Simulation summary

At the EAM (force field) level, PtCuAl3 (space group P3m1) (remark: doubtful: it relaxed to a cell whose proportions differ from the given one's by over 8%) shows a V/N of 15.8 A^3/atom. At the LDA level, CaGaGeH (space group P3m1, No. 156) (-1% biaxial strain in the (0001) plane) shows a V/N of 16.2 A^3/atom. When unstrained CaGaGeH (P3m1) is measured, the volume is 17.90 Å³/atom (diffraction). At the r2SCAN level, manganese dioxide (MnO2) (space group P42nm, No. 102) shows a V/N of 9.2 A^3/atom. Experimentally, MnO2 (P42/mnm) has a volume of 9.25 Å³/atom (diffraction). At the r2SCAN level, ordered Sn0.5Ge0.5O2 (space group R-3m, No. 166) shows a V/N of 24.6 A^3/atom. At the SevenNet-0 (machine-learned potential) level, Sr2RuSnO6 (space group P4/mbm) shows a V/N of 13.2 A^3/atom. According to PBE, NbW6 (space group C2/m, No. 12) (+1% biaxial strain in the (001) plane) has a V/N of 16.6 A^3/atom. At the PBEsol level, ordered In0.5Al0.5Sb (space group Cm, No. 8) (+1% uniaxial strain along [010]) shows a V/N of 25.4 A^3/atom. According to PBE, C4Ta5Ti3 (space group P3m1, No. 156) (-1% uniaxial strain along [0001]) has a V/N of 13.4 A^3/atom.